Crystal	Space group	Case	Method	Remark	Result	experiment
B1 Ga4 In1 P6	#1	cadmium-for-gallium substitution (Cd(Ga)) (site 1 of 4), site fraction 1/8	DFT (r2SCAN)	-	ΔE_sub 1.32 eV	-
C5 Ta3 V2	#12	(100) facet, 8.9 Å thin film	DFT (r2SCAN)	-	average distance from each atom to its closest neighbor 2.018 Å; geometric slab thickness excluding atomic radii 7.611 Å; minimum interatomic distance 1.909 Å	-
γ-TeO2	-	-	hybrid DFT (HSE06)	-	theoretical Eg (direct) 4.584 eV	TeO2 (alpha-TeO2 (paratellurite), P41212): smallest direct gap = 3.79 eV (powder, diffuse reflectance spectroscopy)
O1 V1 Zr3	#63	-	EV93	-	DOS within ~0.4 eV of EF 0.822 states/eV per atom; spin polarisation of the electronic states near the Fermi level -10.48 %; maximum site-projected spin moment 1.644 μB	-
Gd1 Hg1	#221	(110) facet, 13.1 Å thin film	hybrid DFT (HSE06)	-	theoretical energy gap 0.00 eV	-
Pt1 Ta2	#140	-	EAM (force field)	without LO-TO splitting	highest phonon wavenumber at q = 0 (without LO–TO splitting) 189 cm-1	-
Hf8C4N3	C2/m	Nb substituting for Hf (next to 4 C and 1 N), 1 in 16	r²SCAN+SOC	doubtful: it includes the strain energy of another functional's geometry	ΔE_sub 0.70 eV	-
Al3 Hf2 Ni1 Pt2 Ti1	#38	-	DFT-PBEsol	-	DOS within ~0.4 eV of EF 0.469 states/eV per atom; Hill-averaged shear modulus GH 74.72 GPa; VRH-averaged elastic modulus E 195.0 GPa; highest Γ-point phonon frequency of the simulation cell 326.7 cm-1; ν (Hill average) 0.305; speed of sound (longitudinal, polycrystalline) 4.977 km/s	-